Simulation summary

As measured, unstrained ZnS (phase not stated) has a hole mass of 0.59 m_e. PBEsol gives 10H-ZnS (#186) (under biaxial strain of +1.5% in the (0001) plane, other dimensions fixed) a hole effective mass (harmonic mean over directions) of 0.359 m_e.
As measured, GaP0.5As0.5 (alloy, F-43m) has a smallest direct gap of 2.04 eV (polycrystal, 1e+17 carriers per cm³, 300 K, electroreflectance). GW (G0W0 from PBE) gives CuAu-ordered Ga2PAs (P-4m2) (-0.5% uniaxial strain along [001]) a calculated minimum vertical band gap of 1.662 eV.
r2SCAN gives ScCu2GaO4 (P-3m1) (-1.5% biaxial strain in the (0001) plane) a lowest zone-center optical phonon frequency (negative if imaginary) of 53.16 cm⁻¹.
LDA predicts that rhombohedral BaAl2HfO6 (#155) has an average volume per atom of 10.4 Å³ per atom.
PET-OMat-S (machine-learned potential) predicts that AsAl2BN4 (Pm) (-0.75% biaxial strain in the (001) plane) has an average volume per atom of 9.7 Å³ per atom.
In experiments on AgBr (Fm-3m), the highest zone-centre phonon is 79 cm⁻¹ (290 K, far-infrared reflection). PET-OMAD-S (machine-learned potential) predicts that rock-salt AgBr (Fm-3m) (remark: without LO-TO splitting) has a top zone-centre optical mode of 89 cm⁻¹.
PBE gives cubic perovskite KZnF3 (under uniaxial strain of -2% in the [001] direction) a calculated VBM–CBM gap of 3.82 eV.
PBE predicts that tetragonal SmFe9Hg4 (#140) has an average volume per atom of 16.4 Å³ per atom.
LDA gives rhombohedral GeBiSbTe4 (#160) a c44 of 36.87 GPa.
PBEsol predicts that hexagonal TiTaC2 (#187) has an average volume per atom of 12.4 Å³ per atom.
PBEsol gives LuInGa2O6 (P-3m1) (on the lattice of ScInGa2O6) a Hill shear modulus of 82.15 GPa, an aggregate Young's modulus Y (VRH) of 218.6 GPa, a c11 of 317.7 GPa, a c12 of 177.8 GPa, a c13 of 160.9 GPa and a c33 of 301.9 GPa.
PBE gives tetragonal Ba3TiO5 (#140) (remark: doubtful) a CBM effective mass of 1.45 m_e.
rev-vdW-DF2 gives trigonal ordered W0.25Mo0.75Se0.25Te1.75 (#156) (under uniaxial strain of +1.5% in the [11-20] direction) a strain energy per atom of 1.979 meV per atom and a uniaxial stress σ (positive in tension) of 1.739 GPa.
r2SCAN gives Au2CoSn (Fm-3m) a formation energy per atom of 0.21 eV per atom.
When GeS (Pnma) is measured, the formation enthalpy is -0.358 eV/atom (orthorhombic). r2SCAN+rVV10 gives orthorhombic GeS (#62) a formation energy per atom of -0.34 eV per atom.
PBEsol gives orthorhombic ordered AgScTe0.5Se1.5 (#42) an average volume per atom of 27.9 Å³ per atom.
MACE-MPA-0 (machine-learned potential) gives trigonal ordered Hf1.5Ti1.5C2 (#156) a formation energy per atom of -0.75 eV per atom.
LDA predicts that monoclinic ordered In0.75Al0.25N (#6) (under uniaxial strain of -2% in the [100] direction) has a CBM effective mass of 0.08 m_e.
SevenNet-0 (machine-learned potential) gives rhombohedral Li7TiO6 (#146) a Hill shear modulus of 37.35 GPa, an aggregate Young's modulus Y (VRH) of 96.30 GPa, a c11 of 129.4 GPa, a c12 of 58.34 GPa, a c13 of 51.13 GPa and a c33 of 108.5 GPa.
PBEsol predicts that orthorhombic ordered PtGe0.25Si0.75 (#36) ((001) plane strained biaxially by +0.5%) has a density of states within about 0.4 eV of the Fermi energy of 0.259 states/eV per atom, a strain energy per atom of 0.598 meV per atom and an avg. in-plane stress (+ = tension) of 1.389 GPa.
MACE-MPA-0 (machine-learned potential) predicts that VPtTe4 (P2/m) (+1.2% biaxial strain in the (001) plane) has a strain energy per atom of 1.229 meV per atom and an avg. in-plane stress (+ = tension) of 0.584 GPa.
PET-MAD-S 1.6 (machine-learned potential) predicts that Ni2Pt2GeSi3 (Pm) has an average volume per atom of 13.9 Å³ per atom.
PBEsol predicts that trigonal ordered W0.5Mo0.5N (#156) (pressure: 4 GPa) has a density of states within about 0.2 eV of the Fermi energy of 0.333 states/eV per atom.
PBEsol gives tetragonal Be12Ta (#139) ((100) plane strained biaxially by +4.5%) an average volume per atom of 9.3 Å³ per atom.